Computed values

Compound & Space group & System & Functional & Theoretical smallest direct gap [eV] & measured \\
\hline
yttrium fluoride & Fm-3m, cubic & - & HSE06@PBE & 8.620 & - \\
ordered W0.5Mo0.5Se2 & - & sheet, +1% biaxial strain in its plane & HSE03 & 1.832 & - \\
Ba3ZrTi2O9 & P4mm, tetragonal & - & PBE0 & 4.146 & - \\
In4P2AsSb & Pmm2, orthorhombic & - & PBEsol0 & 0.498 & - \\
WMo3S8 & Pmm2 & +3.6% shear strain between [100] and [010] & HSE06 & 2.045 & - \\
Cs2PbSnCl6 & P4/mmm, tetragonal & +1.8% shear strain between [110] and [001] & PBEsol & 1.042 & - \\
2H-tin disulfide & P-3m1, trigonal & +0.75% shear strain between [11-20] and [0001] & GW (G₀W₀@PBE) & 2.497 & unstrained SnS2 (P-3m1): smallest direct gap = 2.88 eV (optical measurement) \\
GeHf2O6 & C222, orthorhombic & - & r2SCAN & 4.981 & - \\
Ge4S2SeTe & Pm, monoclinic & +1% biaxial strain in the (001) plane & LDA & 0.447 & - \\
sodium niobate & Amm2, orthorhombic & - & HSE06@PBE & 4.827 & NaNbO3 (Pbcm): smallest direct gap = 4.45 eV (295 K, spectroscopic ellipsometry) \\
ordered Ge1.5Sn1.5N4 & Cc, monoclinic & - & PW91 & 1.005 & - \\
Tl2SnTe3 & C2/m, monoclinic & +1.2% biaxial strain in the (001) plane & HSE06@PBE & 0.434 & - \\
Cs2NaAlCl6 & Fm-3m, cubic & - & HSE06@PBE & 5.590 & - \\
NaHTeO4 & P21/c & - & HSE06@PBE & 4.288 & - \\
Al3PAsSb & Imm2, orthorhombic & - & r²SCAN+rVV10 & 1.546 & - \\
LaLuGa2O6 & I-42m, tetragonal & - & HSE06 & 5.352 & - \\
zinc silicon nitride & P3m1, trigonal & +1% uniaxial strain along [0001], other dimensions held & GLLB-SC & 1.840 & - \\
aluminum antimonide & - & - & LDA & 1.246 & smallest direct gap = 2.39 eV (zincblende, at zone centre, extrapolated to 0 K) \\
In6Ga2Te7S & Amm2 & +2% uniaxial strain along [100] & HSE06 & 0.420 & - \\
Ba2ZrTiO6 & P4/mmm, tetragonal & +2.25% shear strain between [001] and [100] & PBEsol & 2.313 & - \\
BiSbSe3 & - & sheet & HSE06@PBE & 1.491 & - \\
Cd2HgF6 & P-3m1 & - & PBE0@PBE & 4.730 & - \\
Ba2PTaO6 & Fm-3m & - & HSE06@PBE & 3.091 & - \\
HfZr3S8 & P-4m2 & - & SCAN & 1.233 & - \\
GeHfO4 & Cmmm, orthorhombic & -0.8% uniaxial strain along [001] & HSE06@PBE & 3.209 & - \\
BaPbLaPO6 & F-43m, cubic & +1% biaxial strain in the (001) plane & PBEsol & 2.754 & - \\
Y2Sc2AlInN6 & P2/m, monoclinic & -4.5% biaxial strain in the (001) plane & mBJ & 1.553 & - \\
ordered W0.5Mo0.5S2 & P-6m2, hexagonal & - & HSE06@PBE & 2.036 & W0.5Mo0.5S2 (alloy, P63/mmc): smallest direct gap = 1.85 eV (photoluminescence) \\
ordered Mg0.5Cd0.5Se & P3m1, trigonal & on the lattice of MgCdS2 & r²SCAN0 & 3.826 & - \\
In2AlN3 & I-4m2, tetragonal & - & PBE0@PBE & 1.967 & - \\
mercury selenide & P3_221, trigonal & - & PBEsol & 1.162 & HgSe (F-43m): band gap = 0.0 eV (zero-gap material) \\
molybdenum disulfide & - & sheet & HSE06@PBE & 2.386 & - \\